DFT results

crystal; space group; case; method; result; experiment
MnCrP8; C2; -; AM05; formation enthalpy -0.4 eV per atom; -
C15 Mo2Zr; -; -; PW91; N(E) within ~0.2 eV of EF 0.563 states/eV per atom; -
alpha-tin; Fd-3m, no. 227; at p = 6 GPa; GGA-PBE; atomic volume 33 Å^3/atom; Sn (Fd-3m) at ambient pressure: volume 34.19 Å³/atom (diffraction)
orthorhombic aluminum antimonide; Cmcm, no. 63; +3% strain along the [010] axis, no transverse cell relaxation; revPBE; "N(E) within ~0.2 eV of EF 0.424 states/eV per atom; uniaxial stress (+ tensile, − compressive) 0.907 GPa"; -
FeNi2; Fd-3m; -; GGA-PBEsol; "N(E) within ~0.2 eV of EF 1.298 states/eV per atom; spin polarisation of the electronic states near the Fermi level -71.25 %; max. atomic spin moment ms 2.982 μB"; -
orthorhombic scandium fluoride; Pnma, no. 62; -; GGA-PBE; atomic volume 11 Å^3/atom; ScF3 (Pm-3m): volume 16.15 Å³/atom (300 K, diffraction)
ZnCd2WN4; Pc; -; PBE0@PBE; calculated Eg (direct) 3.401 eV; -
tetragonal SnZrPb2O6; P4/mmm, no. 123; at p = 2.5 GPa; HSE06@PBE; calculated Eg (direct) 3.553 eV; -